Q: What does hybrid DFT (HSE06) give for the (100) surface of CuSrBaO3 in Pmmn, No. 59 (7.4 Å thick layer)?
A: The largest atomic spin magnetic moment is 0.689 μB.

Q: What does DFT (PBEsol) give for a neutral H interstitial in NaI in Fm-3m (32-atom cell) (remark: doubtful)?
A: The largest atomic spin magnetic moment is 0.596 μB.

Q: What does DFT (LDA) give for a 2D slab of ZnMnPCl in R3m, No. 160 (1-layer slab) (remark: not the ground state)?
A: The largest atomic spin magnetic moment is 4.150 μB.

Task: estimate the PBEsol+U result for FeNaF3 in Cmcm, No. 63.
Answer: largest atomic spin magnetic moment 3.720 μB
As measured, FeNaF3 (Pnma) has an ordered moment of 4.242 μB (for Fe, powder neutron diffraction).

Q: What does LDA+U give for MnK2Te2 in Ibam, No. 72?
A: The largest atomic spin magnetic moment is 4.436 μB.

Task: estimate the DFT (LDA) result for V2CdMnO7 in C2, No. 5 (remark: not the ground state).
Answer: largest atomic spin magnetic moment 3.503 μB and energy of mixing ΔE_mix (reference states: Mn2V2O7 and Cd2V2O7, both in space group C2/m) 2.529 meV atom⁻¹

Task: estimate the RPBE result for FeIrAl2 in Fm-3m.
Answer: largest atomic spin magnetic moment 0.077 μB

Task: estimate the DFT (r2SCAN) result for O3-type CrNaS2 in R-3m, No. 166.
Answer: largest atomic spin magnetic moment 3.070 μB
In the lab, it shows an ordered moment of 3 μB (O3-type layered, rhombohedral, for Cr, quoted experimental value).

Task: estimate the revTPSS result for the neutral N vacancy (next to 4 Al, 1 Ga and 1 Sc) in Al6GaScN8 in C2/m, No. 12 (cell size N_atoms = 48).
Answer: largest atomic spin magnetic moment 0.315 μB

Task: estimate the mBJ result for Au replacing Mg in ordered Hg0.5Mg0.5Se in P3m1, No. 156 (1 out of 9).
Answer: largest atomic spin magnetic moment 0.259 μB

Q: What does DFT (PBE) give for a 2D slab of CrSiTe3?
A: The largest atomic spin magnetic moment is 3.167 μB.

Task: estimate the SCAN result for V2ZnMgF10 in C2, No. 5.
Answer: largest atomic spin magnetic moment 1.830 μB